Calculated properties

When orthorhombic In2Ga2PAsSb2 [#38] is calculated with vdW-DF, the V/N is 31.0 Å3/atom. When tetragonal Li2GeBr4 [#139] is calculated with SCAN, the effective mass of electrons is 0.17 m₀. We ran r2SCAN meta-GGA on Sr2Ge3S8 [C2/m] and found that its ΔEf is -0.87 eV/atom. When tetragonal TaMoCo6 [#107] is calculated with DFT (PBEsol), the optical reflectivity at a wavelength of 589 nm is 68.28 %, the index of refraction at 589 nm is 4.445, the optical extinction coefficient at a wavelength of 589 nm is 5.138, the index of refraction at 193 nm is 1.037 and the optical extinction coefficient at a wavelength of 193 nm is 2.430. We ran BEEF-vdW on LiAgPbSe2 [P2/c] and found that its calculated energy band gap is 0.79 eV. When SnCd2S2Se [I4mm] is calculated with MACE-MPA-0 (machine-learned potential), the lowest zone-center optical phonon frequency (negative if imaginary) is 33.99 cm⁻¹. When tetragonal Pd5CuCd4 [#123] (uniaxial [110] strain of +1.5%) is calculated with DFT (PBEsol), the V/N is 15.9 Å3/atom. We ran SevenNet-l3i5 (machine-learned potential) on tetragonal ZrCrPt6 [#123] and found that its G_VRH is 68.63 GPa, its Hill Young's modulus EH is 186.1 GPa, its C11 is 276.7 GPa, its C12 is 184.2 GPa, its C13 is 178.6 GPa and its C33 is 299.5 GPa. We ran DFT (PBEsol) on cubic CdNbF6 [#225] and found that its G_VRH is 21.00 GPa, its Hill Young's modulus EH is 57.56 GPa, its C11 is 164.9 GPa, its C12 is 28.34 GPa, its C44 is 6.80 GPa and its νH is 0.370. When orthorhombic Hf3Ir4Si4 [#71] is calculated with vdW-DF2, the V/N is 16.8 Å3/atom. In the lab, ScN (Fm-3m) shows a volume of 10.94 Å³/atom (diffraction). When rock-salt ScN [Fm-3m] is calculated with OFR2, the V/N is 11.3 Å3/atom. We ran HLE16 on Ca2Al2S5 [P-3m1] (on the lattice of Ca2Al2Se5) and found that its calculated energy band gap is 1.85 eV. When tetragonal KGaPbS4 [#82] is calculated with SCAN, the calculated energy band gap is 2.05 eV. We ran mBJ on Cs3NbO4 [Imm2] (+1.5% biaxial strain in the (001) plane) and found that its effective mass of electrons is 0.65 m₀. We ran SevenNet-0+D3(BJ) (machine-learned potential) on BeZnSiGeAs4 [C2] (C2 order) and found that its compression modulus is 64 GPa. When C7H8N4Te [P21] (-3% biaxial strain in the (010) plane) is calculated with mBEEF, the hole eff. mass (directional harmonic avg.) is 5.284 m₀. When rhombohedral SrMgSSe [#160] is calculated with MACE-MPA-0 (machine-learned potential), the C44 is 32.31 GPa, the νH is 0.273, the longitudinal sound velocity vl (polycrystalline) is 4.870 km s⁻¹, the transverse elastic wave velocity in the polycrystal is 2.723 km s⁻¹ and the elastic-constant Debye temperature TD is 311.7 K. We ran DFT-LDA on tetragonal Fe9Co2Ni [#123] (remark: doubtful: it includes the strain energy of another functional's geometry) and found that its ΔEf is 0.10 eV/atom. We ran DFT-LDA on monoclinic CoNi4Si10 [#12] (uniaxial [001] strain of -1%) and found that its calculated energy band gap is 0.00 eV. We ran HSE06+D3(BJ) on Hf2Ta2S5Se3 [P3m1] and found that its density of states within about 0.4 eV of the Fermi energy is 0.261 states/eV per atom. When orthorhombic SbAl4PAs4 [#44] is calculated with r²SCAN-L, the V/N is 24.2 Å3/atom. Experiment gives C14H8Fe2N6O4S4 (P-1) at ambient pressure a volume of 12.81 Å³/atom (273 K, diffraction). When triclinic C14H8Fe2N6O4S4 [#2] (at 6 GPa) is calculated with HSE06+D3, the V/N is 10.3 Å3/atom. We ran DFT (PBEsol) on trigonal Ir2Ga2Sn [#164] (remark: without LO-TO splitting) and found that its top zone-centre optical mode is 234 cm⁻¹. When monoclinic C28H10F8S4 [#14] is calculated with optB88-vdW, the calculated energy band gap is 1.71 eV. When orthorhombic TiNb2 [#63] (+2% (100) biaxial strain, out-of-plane dimension fixed) is calculated with r2SCAN meta-GGA, the average nearest-neighbor distance is 2.738 Å, the shortest Ti–neighbor distance in the first coordination shell is 2.804 Å and the distance from titanium to the furthest atom in its first coordination sphere is 3.342 Å. Experimentally, Ca3WO6 (P21/c) has a formation enthalpy of -2933 kJ/mol (298 K). We ran r2SCAN meta-GGA on cubic tricalcium tungstate (Ca3WO6) [#225] and found that its ΔEf is -2.85 eV/atom. When tetragonal WMnAs [#129] is calculated with PET-OMat-S (machine-learned potential) (remark: not the ground state), the compression modulus is 112 GPa. When trigonal SnZn5Te6 [#156] is calculated with PBEsol+D3(BJ), the calculated direct band gap is 0.914 eV. We ran HISS on orthorhombic LaCoIrAsP [#21] and found that its V/N is 17.4 Å3/atom. We ran TASK on IrAsTe [Pca21] (-2.25% uniaxial strain along [010]) and found that its median energy of optical transitions is 4.268 eV. We ran sX-LDA on monoclinic Sr2Bi2O7 [#12] (using the Sr2V2O7 cell parameters) and found that its calculated direct band gap is 2.437 eV. We ran r2SCAN meta-GGA on monoclinic HfTi2N3 [#11] and found that its elastic-constant Debye temperature TD is 697.4 K.